First-principles data

compound & symmetry & system & functional & calculated direct gap E$_{g}$,dir [eV] & lab value \\
\hline
rhombohedral NaHS (sodium hydrogen sulfide) & R3m, rhombohedral & (11-20) surface, d$_{slab}$ = 19.9 Å & PBEsol & 3.155 & - \\
tetragonal K$_{2}$CdGeO$_{4}$ & I-4, tetragonal & (100) surface, d$_{slab}$ = 14.7 Å & r²SCAN+D3(BJ)-ATM & 2.626 & - \\
half-Heusler LiZnAs & F-43m & (110) surface, 12.5 Å film & r²SCAN & 1.286 & bulk LiZnAs (F-43m): band gap 1.51 eV (300 K, optical absorption edge) \\
Pb3SSeTe & P21/m, monoclinic & - & sX-LDA & 1.228 & - \\
monoclinic ordered In$_{0.25}$Al$_{0.75}$As$_{0.75}$Sb$_{0.25}$ & Cm, monoclinic & (010) surface, d$_{slab}$ = 4.2 Å & mBEEF & 2.267 & - \\
CdHg3ZnSe5 & Imm2 & (100) surface, 8.5 Å film & r²SCAN & 1.067 & - \\
Cs2ThI6 & P-3m1 & (0001) surface, 6.8 Å film & HISS & 4.570 & - \\
tetragonal YScN$_{2}$ & I4$_{1}$/amd, tetragonal & (110) surface, d$_{slab}$ = 13.3 Å & HSE06 & 1.661 & - \\
Ba2PI & R-3m & (11-20) surface, 7.0 Å film & HSE12+SOC & 1.497 & - \\
rhombohedral Pb$_{4}$SnS$_{5}$ & R-3m, rhombohedral & - & HSE06 & 0.446 & - \\
Ca2PbI6 & P-31m & - & rVV10 & 3.077 & - \\
Bi2S2Te & R-3m & sheet, 2 layers & optB86b-vdW & 1.283 & - \\
monoclinic Sr$_{6}$S$_{5}$Se & C2/m, monoclinic & (010) surface, d$_{slab}$ = 19.1 Å & PBEsol & 1.955 & - \\
orthorhombic Y$_{2}$Te$_{3}$ (yttrium(III) telluride) & Fddd, orthorhombic & (001) surface, d$_{slab}$ = 12.9 Å & HSE06 & 1.821 & - \\
SrSeO3 & Pnma & (100) surface, 12.5 Å film & vdW-DF-cx & 3.998 & - \\
tetragonal Li$_{4}$UO$_{5}$ & I4/m, tetragonal & (110) surface, d$_{slab}$ = 14.2 Å & r²SCAN & 2.284 & - \\